First-principles data

Fe2TlS2 (I4/mmm)
functional: DFT (LDA)
DOS near EF (about ±0.4 eV): 0.504 states/eV per atom

wolframite-type NiO4W, Pt_Ni, substituted fraction x = 1/4
functional: DFT-HSE06
remark: doubtful: the moment doesn't fit the electron count, so bands are partly filled on this k-mesh
calculated largest eigenvalue gap in the neighborhood of the Fermi level: 2.012 eV
calculated energy gap between occupied and unoccupied states: 0.000 eV
net spin magnetization integrated over the cell: 5.5 μB
largest local spin magnetic moment μ_spin: 1.712 μB
lab value: undoped NiO4W (monoclinic wolframite, P2/c): band gap 3.0 eV (powder, 300 K, optical absorption)